Computed values

Calculations on MgAgZnGe (F-43m) (with the lattice vectors of MgAgZnSn) with optB88-vdW yield a density of states within about 0.2 eV of the Fermi level of 0.486 states/eV per atom and a mean Fermi velocity of 9.661 10⁵ m/s.

Calculations on YGaN2 (R-3m) (on the lattice of ScGaN2) with TPSS yield a hole mass (harmonic mean over directions) of 0.694 m_e.

Calculations on PbCd2V2O8 (R-3m) with r2SCAN yield a calculated gap between filled and empty bands at the mesh's k-points, which can be wider than the band gap (0 if under 0.1 eV) of 1.74 eV.

Calculations on AlTaC2 (P3m1) with PBE yield a density of states within about 0.4 eV of the Fermi level of 0.100 states/eV per atom.

Calculations on Zn4GeSiO8 (P3m1) with SevenNet-l3i5 (machine-learned potential) yield a volume of 11.4 Å³ per atom.

With MACE-MPA-0 (machine-learned potential), we obtain for Co2NBr (P3m1) a lowest optical phonon at the zone centre (negative if imaginary) of 84.57 cm⁻¹.

With PBEsol, we obtain for ZrHf3O8 (Pmm2) a volume of 20.5 Å³ per atom.

Experiment gives LaC2 (I4/mmm) a formation enthalpy of -17 kcal/mol, or -0.246 eV/atom (298 K). Calculations on tetragonal LaC2 (I4/mmm) with r2SCAN yield a formation energy of -0.41 eV per atom.

Calculations on Be5Hf (P6/mmm) with r2SCAN yield a density of states within about 0.2 eV of the Fermi level of 0.213 states/eV per atom.

Calculations on SbTiNbO6 (P-1) with PET-MAD-S 1.6 (machine-learned potential) yield a volume of 12.3 Å³ per atom.

Calculations on In8As5Sb3 (Pmm2) (ordered, space group Pmm2, 38% unlike pairs) with PBE yield a calculated band gap of 0.00 eV.

With rev-vdW-DF2, we obtain for W2Ta2STe7 (Cm) a formation energy of -0.27 eV per atom.

Calculations on TiFe6Si6 (Cmmm) with TPSS (remark: doubtful) yield a density of states within about 0.4 eV of the Fermi level of 0.802 states/eV per atom and a largest spin moment on one atom of 1.427 μB.

Calculations on Li5HfNAs2 (P4/mmm) with MACE-MPA-0 (machine-learned potential) yield a volume of 14.7 Å³ per atom.

With PBEsol, we obtain for L10 TiGa (P4/mmm) (remark: without LO-TO splitting) a highest zone-center phonon frequency of 273 cm⁻¹.

When CoSbS (Pmn21) at ambient pressure is measured, the volume is 17.15 Å³/atom (diffraction). With PBEsol, we obtain for costibite CoSbS (Pmn21) (P = 7.5 GPa) a volume of 15.6 Å³ per atom.

Calculations on MnTiO3 (R3c) with r2SCAN (remark: doubtful) yield a hole mass (harmonic mean over directions) of 4.465 m_e.

Calculations on SrMgTi2O6 (I4mm) with MACE-MPA-0 (machine-learned potential) yield a volume of 13.8 Å³ per atom.

Calculations on Li2TaNbO6 (Amm2) with HSE06 yield a calculated smallest direct gap of 4.912 eV.

Experimentally, TiCu (P4/mmm) has a volume of 14.08 Å³/atom (diffraction). With EAM (force field), we obtain for B2 TiCu (Pm-3m) (started as P4/mmm) a volume of 14.7 Å³ per atom.

Calculations on InPO4 (Cmmm) with r2SCAN yield a hole mass (harmonic mean over directions) of 1.535 m_e.

With PET-OMAD-S (machine-learned potential), we obtain for ScInYN3 (P-3m1) a volume of 12.6 Å³ per atom.

With SevenNet-l3i5 (machine-learned potential), we obtain for LiMgAs (F-43m) (ε_[001] = +1.5%, uniaxial) a volume of 20.1 Å³ per atom.

Calculations on KNa5S6 (Amm2) with AM05 yield a formation energy of -0.87 eV per atom.

With HSE06, we obtain for BeSc2P2Te (P-6m2) (on the lattice of BeSc2P2Se) a calculated smallest direct gap of 2.119 eV.

Calculations on ZrMoO5 (Pm) (+2% (010) biaxial strain) with PBE0@PBE yield a calculated smallest direct gap of 3.872 eV.

Calculations on Al2AsSb (P3m1) ((0001) in-plane biaxial strain of -3%, no out-of-plane cell relaxation) with HSE06@PBE yield a calculated band gap of 1.11 eV.

With r2SCAN, we obtain for CuCo2BiO4 (C2/m) (P = 5 GPa) a volume of 11.0 Å³ per atom.

Measurements on AlN (F-43m) find a band gap of 5.34 eV (zincblende). With GW (G0W0@PBE), we obtain for AlN (F-43m) a calculated band gap of 4.63 eV.

With PBE+D3(BJ), we obtain for ZrSSe (P3m1) a density of states within about 0.4 eV of the Fermi level of 0.272 states/eV per atom.

With r2SCAN, we obtain for NaLiMn4O8 (Pmmn) a largest spin moment on one atom of 3.750 μB.

Experiment gives LaCo2P2 (I4/mmm) a net moment of 0.184 μB/atom (at 2 K, from Arrott plots of the magnetisation, on a single crystal). With r2SCAN, we obtain for ThCr2Si2-type LaCo2P2 (I4/mmm) a net magnetic moment of 0.25 μB per atom.